{"compound": "CuCr2Se4", "space_group": "Fd-3m", "method": "GGA-PBE", "lattice parameter a [Å]": 10.41, "density [g/cm3]": 5.697, "avg. NN distance rNN [Å]": 2.431, "average distance between Cu and its 4 nearest neighbours [Å]": 2.394, "experimental value": "a = 10.335 Å (powder, X-ray diffraction), density 5.818 g/cm³ (spinel, ceramic, X-ray density)"}
{"compound": "Ga₆AsSb₅", "space_group": "Pmm2", "system": "Hg-for-Ga substitution (site 1 of 4), 1 in 12", "method": "GGA-PBEsol", "lattice parameter a [Å]": 4.282, "unit cell dimension b [Å]": 12.93, "c-axis lattice parameter [Å]": 6.019, "⟨dNN⟩ (dopant site, 4-fold coordination) [Å]": 2.729, "atomic volume change ΔΩ/Ω0 [%]": 0.823}
{"compound": "HfSSe", "space_group": "P3m1", "system": "Bi-for-Se substitution, 25% Bi", "method": "PBE+D3(BJ)", "lattice parameter a [Å]": 3.600, "c-axis lattice parameter [Å]": 6.237, "⟨dNN⟩ (dopant site, 3-fold coordination) [Å]": 3.044, "atomic volume change ΔΩ/Ω0 [%]": 2.162}
{"compound": "Ta₂NbSe₂Te₄", "space_group": "Cm", "method": "PBE+D3(BJ)", "lattice parameter a [Å]": 14.16, "unit cell dimension b [Å]": 3.530, "c-axis lattice parameter [Å]": 9.012}
{"compound": "stishovite (SiO2)", "space_group": "P42/mnm", "system": "F substituting for O, 1 in 16", "method": "GGA-PBEsol", "lattice parameter a [Å]": 4.251, "c-axis lattice parameter [Å]": 2.713, "⟨dNN⟩ (dopant site, 3-fold coordination) [Å]": 1.967, "atomic volume change ΔΩ/Ω0 [%]": 4.523}
{"compound": "ordered Sn₀.₁Si₀.₄Ge₀.₅", "space_group": "Cm", "method": "GGA-PBE", "lattice parameter a [Å]": 13.38, "unit cell dimension b [Å]": 4.036, "c-axis lattice parameter [Å]": 9.896, "density [g/cm3]": 4.236, "avg. NN distance rNN [Å]": 2.442, "β angle of the conventional unit cell [°]": 119.4}
{"compound": "ordered NbAs₀.₂₅P₀.₇₅", "space_group": "C2", "system": "Si-for-P substitution (site 1 of 2), 8.33% Si", "method": "r²SCAN", "lattice parameter a [Å]": 4.774, "unit cell dimension b [Å]": 11.51, "c-axis lattice parameter [Å]": 4.774, "⟨dNN⟩ (dopant site, 6-fold coordination) [Å]": 2.604, "atomic volume change ΔΩ/Ω0 [%]": 0.371}
{"compound": "Ta₃WMo₃", "space_group": "R3m", "system": "Sc-for-Ta substitution (site 3 of 3), under -2.25% of biaxial strain in the (0001) plane, 1 in 12", "method": "GGA-PBEsol", "lattice parameter a [Å]": 4.400, "c-axis lattice parameter [Å]": 20.00, "⟨dNN⟩ (dopant site, 14-fold coordination) [Å]": 2.943, "atomic volume change ΔΩ/Ω0 [%]": 0.280}
{"compound": "MoSSe", "space_group": "Pm", "system": "Sb-for-Se substitution (site 2 of 4), 1 in 8", "method": "PBE+D3(BJ)", "lattice parameter a [Å]": 5.583, "unit cell dimension b [Å]": 3.225, "c-axis lattice parameter [Å]": 12.37, "⟨dNN⟩ (dopant site, 3-fold coordination) [Å]": 2.726, "atomic volume change ΔΩ/Ω0 [%]": 0.327}
{"compound": "Ba₂ScSbO₆", "space_group": "P4/mmm", "method": "GGA-PBE", "lattice parameter a [Å]": 4.156, "c-axis lattice parameter [Å]": 8.330}
{"compound": "SnSi₅C₃Ge₃", "space_group": "P3m1", "system": "Bi-for-Ge substitution (site 3 of 3), 1 in 9", "method": "GGA-PBE", "lattice parameter a [Å]": 3.628, "c-axis lattice parameter [Å]": 18.12, "⟨dNN⟩ (dopant site, 4-fold coordination) [Å]": 2.601, "atomic volume change ΔΩ/Ω0 [%]": 2.022}
{"compound": "InGa₂As₂Sb", "space_group": "P3m1", "system": "Se-for-Sb substitution, 1 in 4", "method": "LDA", "lattice parameter a [Å]": 4.174, "c-axis lattice parameter [Å]": 10.21, "⟨dNN⟩ (dopant site, 4-fold coordination) [Å]": 2.568, "atomic volume change ΔΩ/Ω0 [%]": -0.497}